Measurements on Co4N (Pm-3m) find an ordered moment of 1.48 μB (film, for Co, 300 K, XMCD). Within DFT-PBE, γ′-Co4N is found to have an elastic constant C44 of 78.40 GPa and a largest spin moment on one atom of 1.930 μB. Within WC, cubic perovskite GeTiO3 is found to have an electron effective mass of 0.27 m_e. Within DFT (LDA), B2 VMn is found to have a mean Fermi velocity of 5.340 10⁵ m/s, a shear modulus (Hill average) of 130.5 GPa, a Young's modulus (Hill average) of 339.3 GPa, an elastic constant C11 of 564.2 GPa, an elastic constant C12 of 142.1 GPa and an elastic constant C44 of 93.63 GPa. Experiment gives unstrained Na3SbSe4 (I-43m) a volume of 26.38 Å³/atom (diffraction). cubic Na3SbSe4 in I-43m (+1.2% biaxial strain in the (001) plane) was studied in PBE+D3(BJ), where its volume equals 25 Å³/atom.